DFT results

GW (G₀W₀@PBE) predicts that InGa3Al2As6 (P3m1) has a calculated direct gap E_g,dir of 1.044 eV. r2SCAN meta-GGA predicts that tetragonal K2O6TiW (P4/mmm) has an electronic density of states near the Fermi level (within about 0.2 eV) of 0.078 states/eV per atom. PET-OMat-S (machine-learned potential) gives PtNiGe (Pmn21) a G_Hill of 25.24 GPa, a VRH Young's modulus of 71.75 GPa, a ν_VRH of 0.421, a v_L (polycrystal) of 3.846 km/s, a v_t (polycrystal) of 1.418 km/s and an elastic-constant Debye temperature T_D of 197.1 K. r2SCAN meta-GGA predicts that trigonal HfN3Zr2 (P-3m1) ([11-20] axis strained uniaxially by -1.2%) has an avg. transverse strain ε_T of 0.354 %. SevenNet-0 (machine-learned potential) gives cubic Ca2PSbSe6 (Fm-3m) a formation energy per atom of -0.55 eV/atom. rigid-ion Morse (force field) predicts that orthorhombic GeO8SiSn2 (Cmmm) ([010] axis strained uniaxially by -1%) has a cell volume per atom of 10.3 Å³ per atom. DFT (PBE) gives a two-dimensional crystal of AsPSe2Te (uniaxial strain of +3% in the sheet plane, transverse to the shortest primitive vector) an in-plane strain perpendicular to the loading direction of -0.368 %. DFT (PBEsol) predicts that AgCuSnBi (Pmm2) (remark: doubtful: it includes the strain energy of another functional's geometry) has a formation energy per atom of 0.05 eV/atom. r2SCAN meta-GGA predicts that tetragonal Al2CoMn (P4/mmm) (remark: doubtful: it includes the strain energy of another functional's geometry) has a formation energy per atom of -0.42 eV/atom. DFT (PBEsol) predicts that orthorhombic zirconium(IV) silicate (Cmmm) has a static k value of 27.9. Measurements on ZrSiO4 (tetragonal, I41/amd) find a static permittivity of 12. DFT (PBEsol) predicts that tetragonal Ge2Si4W3 (I4/mmm) ((001)-plane biaxial strain: +0.75%) has an electronic density of states near the Fermi level (within about 0.2 eV) of 0.140 states/eV per atom, a strain energy of 2.272 meV per atom and an avg. in-plane stress (+ = tension) of 3.618 GPa. DFT (PBEsol) gives tetragonal Cd2SSe (P-4m2) ([100] axis strained uniaxially by +1%) a cell volume per atom of 26.2 Å³ per atom. DFT (PBEsol) gives monoclinic Ge2Se3Sn4Te3 (P2/m) (at 4 GPa) a cell volume per atom of 25.2 Å³ per atom. RPBE predicts that tetragonal CPV2 (P4/mmm) has an electronic density of states near the Fermi level (within about 0.2 eV) of 0.790 states/eV per atom and a Fermi velocity averaged over the Fermi surface of 4.041 10⁵ m/s. DFT (PBEsol) gives monoclinic Ge2HfSi2Zr3 (Pm) a formation energy per atom of -0.90 eV/atom. r²SCAN+rVV10 gives orthorhombic Co3La2 (Cmce) (uniaxial strain ∥ [001]: +2.4%, transverse dimensions constant) a calculated energy gap of 0.00 eV. PET-OMAD-S (machine-learned potential) predicts that orthorhombic MoSi4Ti2V (Pmm2) (remark: doubtful: it relaxed to a cell whose proportions differ from the given one's by over 8%) has a bulk modulus B of 162 GPa. PET-OMat-S (machine-learned potential) gives Si7C6Ge (Imm2) (remark: without LO-TO splitting) a top zone-centre optical mode of 852 cm⁻¹. DFT (PBE) predicts that cubic barium yttrium niobate (Fm-3m) has a cell volume per atom of 15.5 Å³ per atom. As measured, Ba2YNbO6 (Fm-3m) has a volume of 14.99 Å³/atom (diffraction). PET-OMAD-S (machine-learned potential) gives monoclinic Ge2HfN4 (Pm) ((010)-plane biaxial strain: +1.5%) a cell volume per atom of 14.0 Å³ per atom. DFT (PBE) predicts that monoclinic LaO8ScTa2 (P2) (with the lattice vectors of YScTa2O8) has a calculated energy gap of 3.96 eV. SCAN predicts that orthorhombic FeMnNiPt (Pmmm) ((001)-plane biaxial strain: +1.5%) has a net spin moment of 2.04 Bohr magnetons per atom. DFT (PBEsol) gives orthorhombic HfNbO8Ti2 (Cmmm) (remark: doubtful) an electronic density of states near the Fermi level (within about 0.4 eV) of 0.348 states/eV per atom and a spin polarization near E_F of 36.10 %. EAM (force field) gives tetragonal Al3Co3Ti2 (P-4m2) ((001)-plane biaxial strain: -1.5%) a cell volume per atom of 14.6 Å³ per atom.